Simulation summary

Q: What does r2SCAN+SOC give for AlB2-type MnB₂ (remark: not the ground state)?
A: The net magnetization is 0.98 Bohr magnetons per atom.
In experiments on MnB2 (P6/mmm), the saturation moment per atom is 0.0633 μB (AlB2 type).

Q: What does LDA+U give for high-temperature tetragonal La₂NiO₄ (+4.5% strain along [001], no Poisson relaxation) (remark: not the ground state)?
A: The net magnetization is 0.29 Bohr magnetons per atom.

Q: What does MS-PBEl give for ZrV₂Se₆ [P3̄1m]?
A: The net magnetization is 0.25 Bohr magnetons per atom.

Task: estimate the OFR2 result for Fe3Si2 [R-3m].
Answer: net magnetization 0.98 Bohr magnetons per atom

Task: estimate the HSE06 result for TiTaNiGa₅ [P4/mmm].
Answer: net magnetization 0.33 Bohr magnetons per atom

Task: estimate the LDA+SOC result for Mn₂FePtNi₂ [P3m1].
Answer: net magnetization 1.80 Bohr magnetons per atom

Q: What does HSE06+D3(BJ) give for C8H5NiS5 [P21] (at 3 GPa)?
A: The net magnetization is 0.05 Bohr magnetons per atom.

Task: estimate the HSE03 result for Pd₂Ni [I4/mmm] (FM ordering) (remark: doubtful: the run may have ended in a false, metastable or unconverged electronic or spin state).
Answer: net magnetization 0.56 Bohr magnetons per atom

Q: What does HSE06+D3(BJ) give for NbMo2Se4Te2 [P-6m2]?
A: The net magnetization is 0.09 Bohr magnetons per atom.

Task: estimate the PBEsol result for CeVO4 [I41/a].
Answer: net magnetization 0.17 Bohr magnetons per atom

Q: What does r²SCAN give for Ir₈Fe [I4/mmm]?
A: The net magnetization is 0.22 Bohr magnetons per atom.

Q: What does PBEsol give for MnHg₃Se₄ [P4̄3m] (AFM stacking of FM (110) layers)?
A: The net magnetization is 0.00 Bohr magnetons per atom.

Task: estimate the r²SCAN result for U₂Ir₂Sn [P4/mbm].
Answer: net magnetization 0.67 Bohr magnetons per atom

Q: What does r²SCAN give for CoPt₂Pd₅ [I4/mmm] (FM ordering)?
A: The net magnetization is 0.57 Bohr magnetons per atom.

Task: estimate the r²SCAN result for Mn₆ZnSnN₂ [P4/mmm] ([100] axis strained uniaxially by +2%).
Answer: net magnetization 2.07 Bohr magnetons per atom

Task: estimate the HSEsol result for MnAu8Cu2 [C2/m] (-1.5% biaxial strain in the (100) plane).
Answer: net magnetization 0.41 Bohr magnetons per atom

Q: What does rMS-RPBEl give for MgMnRhPt [F4̄3m]?
A: The net magnetization is 1.13 Bohr magnetons per atom.

Task: estimate the r²SCAN result for MnB [Cmcm] ((001) plane strained biaxially by +3%, remaining dimensions unchanged).
Answer: net magnetization 1.16 Bohr magnetons per atom
Experiment gives unstrained MnB (Cmcm) a saturation moment per atom of 0.77 μB (10 K, vibrating-sample magnetometry).

Q: What does PBEsol give for Cu₂CoCl₄ [I4̄2m]?
A: The net magnetization is 0.43 Bohr magnetons per atom.

Task: estimate the LDA+U result for MnHfF₆ [Fm3̄m] (up-up-down-down spin configuration).
Answer: net magnetization 0.00 Bohr magnetons per atom

Task: estimate the HSEsol result for B2 CoFe [Pm-3m] (+3% biaxial strain in the (110) plane).
Answer: net magnetization 2.49 Bohr magnetons per atom
As measured, unstrained CoFe (Pm-3m) has a saturation moment per atom of 2.4 μB (nearly complete atomic order).

Q: What does rev-vdW-DF2 give for FeCl2F6 [R-3] (at 4.5 GPa)?
A: The net magnetization is 0.22 Bohr magnetons per atom.

Task: estimate the r²SCAN result for MnFe₄Al₃ [P4/mmm] ([001] axis strained uniaxially by +1%) (remark: doubtful: it relaxed to a cell whose proportions differ from the given one's by over 8%).
Answer: net magnetization 1.56 Bohr magnetons per atom

Q: What does PBEsol give for Co₅Ni₃Pt₂ [Amm2] (sheared by +6.75% between the [010] and [001] axes)?
A: The net magnetization is 1.13 Bohr magnetons per atom.